## D022 NbAl<sub>3</sub> (space group I4/mmm, tetragonal), -2.4% (110) biaxial strain
r²SCAN results
out-of-plane strain normal to (110): 0.677 %

## zinc-blende CuO
PBEsol results
remark: without LO-TO splitting
maximum zone-center phonon frequency (no LO-TO splitting): 325 cm^-1
experiment: CuO (monoclinic tenorite, C2/c): highest zone-centre phonon = 633.5 cm⁻¹ (powder, in situ Raman)

## YAgPb2S4 (space group P2/m)
LDA results
V/N: 22.4 Å^3/atom

## Cd4Hg3S6Se (space group R3m), at 4 GPa
HSE06 results
computed lowest direct bandgap: 0.756 eV

## ScIrCo<sub>4</sub> (space group F-43m, cubic)
HSE06 results
E<sub>form</sub>: -0.30 eV atom⁻¹

## CuInSn (space group F-43m)
PBEsol results
elastic constant C<sub>44</sub>: 22.16 GPa
ħω_p (directional average): 7.846 eV
mean ρ<sub>0</sub> × λ over crystal directions: 9.584 10⁻¹⁶ Ω m²
ν (Hill average): 0.345
polycrystalline longitudinal sound velocity: 3.687 km s⁻¹
speed of sound (shear waves, polycrystal): 1.792 km s⁻¹

## RuCu<sub>5</sub> (space group Cmmm, orthorhombic)
PBEsol results
B<sub>0</sub>: 190 GPa

## Cs<sub>2</sub>NiBr<sub>5</sub> (space group I4mm, tetragonal)
r²SCAN results
remark: without LO-TO splitting
maximum zone-center phonon frequency (no LO-TO splitting): 272 cm^-1

## Sn<sub>2</sub>Pb<sub>3</sub>Se<sub>6</sub> (space group C2, monoclinic), lattice parameters set to Sn<sub>2</sub>Ge<sub>3</sub>Se<sub>6</sub> values
rVV10 results
D(E) averaged from about 0.4 eV below to about 0.4 eV above E<sub>F</sub>: 0.339 states/eV per atom

## brookite TiO<sub>2</sub>, under uniaxial strain of +1.6% in the [001] direction
HSE06 results
computed energy band gap: 3.89 eV
experiment: unstrained TiO2 (brookite, Pbca): band gap = 3.2 eV

## NaKS (space group P4/nmm, tetragonal)
PBEsol+D3(BJ) results
V/N: 24.8 Å^3/atom

## Hf<sub>3</sub>Zr<sub>2</sub>S<sub>6</sub>Se<sub>4</sub> (space group P3m1, trigonal), external pressure of 2 GPa
r²SCAN+D3(BJ) results
V/N: 22.4 Å^3/atom

## NaAlPo2 (space group I4/mcm)
LDA results
remark: doubtful
average ε<sub>∞</sub>: 10.27
zero-frequency electronic refractive index (directional average): 3.205

## HfTiAu (space group P4/nmm, tetragonal)
HISS+SOC results
D(E) averaged from about 0.2 eV below to about 0.2 eV above E<sub>F</sub>: 0.246 states/eV per atom

## W<sub>4</sub>GaGeC<sub>2</sub> (space group P-6m2, hexagonal)
MS0 results
D(E) averaged from about 0.2 eV below to about 0.2 eV above E<sub>F</sub>: 0.448 states/eV per atom

## Ca2Mg2SeS3 (space group Amm2)
PBEsol results
V/N: 22.4 Å^3/atom

## ZrNiCu (space group I4mm, tetragonal)
PBEsol results
E<sub>form</sub>: -0.30 eV atom⁻¹

## Mn<sub>2</sub>C (space group I4/mcm, tetragonal)
LAK results
net magnetization: 1.82 Bohr magnetons per atom

## K<sub>2</sub>Li<sub>4</sub>BiAs (space group Pmm2, orthorhombic)
PBEsol+D3 results
E<sub>form</sub>: -0.57 eV atom⁻¹

## BaAgO4 (space group P-1)
PBEsol results
remark: doubtful: it relaxed to a cell whose proportions differ from the given one's by over 8%
V/N: 15.7 Å^3/atom

## KAgCaSeS (space group P-1)
r²SCAN+D3(BJ) results
conduction-band effective mass: 0.60 m0

## Sb3GaSe3STe2 (space group Cm)
rVV10 results
conduction-band effective mass: 0.18 m0

## Cs<sub>2</sub>SrCd<sub>2</sub>S<sub>4</sub> (space group C2/m, monoclinic), lattice parameters set to Cs<sub>2</sub>SrZn<sub>2</sub>S<sub>4</sub> values
WC results
computed energy band gap: 2.03 eV

## IrRhPt<sub>4</sub>Al<sub>4</sub> (space group C2/m, monoclinic)
PBEsol results
polycrystalline longitudinal sound velocity: 4.829 km s⁻¹
speed of sound (shear waves, polycrystal): 2.506 km s⁻¹
Debye temperature from elastic constants: 338.9 K